First-principles data

crystal & space group & case & method & result & lab value \\
\hline
KAlGe & P-6m2 & temperature: 300, grain: 50 & r2SCAN & κ$_{L}$ along the highest-κ direction at room temperature (r2SCAN, BTE) 7.55 W/mK; direction-averaged phonon thermal conductivity of the isotopically pure crystal at room temperature from the Boltzmann transport equation with r2SCAN 5.83 W/mK; 4ph scattering rate Γ$_{4ph}$ normalised by the total rate for heat-carrying modes at room temperature (BTE with r2SCAN force constants) 18 %; phonon mean free path at 50% cumulative lattice thermal conductivity at room temperature (BTE, r2SCAN) 24.2 nm; proportion of κ$_{lat}$ remaining with grain-boundary scattering in 50 nm grains at room temperature (r²SCAN meta-GGA) 57 % & - \\
cubic HfP & Fm-3m, #225 & - & r2SCAN & formation energy per atom -1.37 eV/atom & - \\
hexagonal KNbO$_{2}$ & P-6m2, #187 & - & r2SCAN with independent particles and HSE06's gap & variation of the optical absorption onset with polarisation 0.92 eV & - \\
orthorhombic Mg$_{2}$SnO$_{4}$ & Cmmm, #65 & - & r2SCAN & magnetic moment 0.00 Bohr magnetons per atom & - \\
orthorhombic Mg$_{2}$Ga$_{2}$Se$_{5}$ & Imm2, #44 & - & r2SCAN & mean atomic volume 26.1 A^3/atom & - \\
tetragonal CuFe$_{2}$InSe$_{4}$ & I-42m, #121 & - & r2SCAN & formation energy per atom -0.43 eV/atom & - \\
cubic Ca$_{3}$BiO & Pm-3m, #221 & - & a learned potential, on a structure that the potential relaxed and DFT didn't & volume after relaxation with a machine-learning interatomic potential instead of DFT 22.56 A^3/atom; formation energy from a machine-learning potential on its own relaxed structure without DFT relaxation -1.670 eV/atom; energy relative to competing phases from a machine-learning potential, on a geometry optimized with the potential but not with DFT 178 meV per atom & - \\
tetragonal Pd$_{2}$AlI & I4/mmm, #139 & - & rev-vdW-DF2 & magnetic moment 0.00 Bohr magnetons per atom & - \\
orthorhombic BaCa$_{6}$O$_{7}$ & Immm, #71 & - & HSE06 & computed band gap E$_{g}$ 3.81 eV & - \\
rhombohedral Li$_{3}$Ga$_{2}$ & R-3m, #166 & - & r2SCAN & mean atomic volume 14.9 A^3/atom & volume = 15.30 Å³/atom (diffraction) \\
orthorhombic TlCNO & Ima2, #46 & - & r2SCAN & ion-clamped dielectric constant 4.34 & - \\
cubic MgAuAl & F-43m, #216 & wavelength: 633, thickness: 10 & PBE & b* 46; CIELAB chroma 47; flat-surface solar absorptance 22 %; luminous transmittance T$_{lum}$ at a film thickness of 10 nm 57 %; photon-energy span of the hyperbolic band 0.00 eV & - \\
tetragonal Li$_{2}$WO$_{4}$ & I-4, #82 & - & r2SCAN & ion-clamped dielectric constant 2.70; wavenumber of the lowest optical phonon at the Γ point 198 cm⁻¹; ω$_{max}$(Γ) with LO–TO splitting 941 cm⁻¹ & - \\
trigonal LuMgAlC$_{2}$ & P3m1, #156 & - & r2SCAN & highest hole effective mass in any crystal direction 1.18 m_0; hole DOS mass 1.08 m_0; energy separation to the next band at the valence band maximum 0.11 eV; minimum energy spacing between the highest and second-highest valence bands near the band edge 0.02 eV; limited DOS effective mass of electrons 1.57 m_0 & - \\
rhombohedral Ba$_{3}$Au & R-3m, #166 & - & r2SCAN & volumetric mass density 4.59 g/cm^3; cohesive energy E$_{c}$ 2.78 eV/atom & - \\
TlNbOBr4 & C2 & - & vdW-DF-cx & magnetic moment 0.00 Bohr magnetons per atom & - \\
cubic CsGaH$_{4}$ & P2$_{1}$3, #198 & - & r2SCAN & computed smallest direct band-gap energy E$_{g}$,dir 5.69 eV & - \\
rhombohedral K$_{2}$Mg$_{8}$Cd$_{9}$ & R-3m, #166 & - & r2SCAN & flat-surface solar absorptance 20 %; −ε$_{1}$/ε$_{2}$ at 350 nm 2.11; 350 nm reflectivity 76 %; visible light transmittance of a film 10 nm thick 26 %; difference in reflectivity between polarization directions at a wavelength of 350 nm 3 points; plasma frequency anisotropy ω$_{p}$,mid/ω$_{p}$,max along the principal axes 0.99 & - \\
MgCdSi2As4 & I-4 & - & r2SCAN+rVV10 & static k value 12.1 & - \\
monoclinic K$_{2}$CuNbS$_{4}$ & C2, #5 & - & HSE06 & computed band gap E$_{g}$ 2.74 eV & - \\
rhombohedral Hg$_{3}$SiF$_{6}$ & R-3, #148 & - & the Bethe-Salpeter equation (on r2SCAN's bands) & lowest singlet exciton binding energy from the Bethe–Salpeter equation 0.957 eV; energy separation from S$_{1}$ to the first bright excitonic state 0.000 meV; total oscillator strength of the lowest bright exciton 9.48 per nm³; lowest bright exciton oscillator strength for optimally polarised light 28.5 per nm³; singlet–triplet energy gap ΔE$_{ST}$ 963.4 meV & - \\
tetragonal AgHgPb$_{4}$ & I422, #97 & - & r2SCAN & formation energy per atom 0.03 eV/atom & - \\
cubic LiMgAs & F-43m, #216 & - & r2SCAN+rVV10 & mean atomic volume 19.4 A^3/atom & - \\
Nb2Te & P4/nmm & - & r2SCAN+rVV10, from the Fermi surface & ⟨ħω_p⟩ 2.50 eV & - \\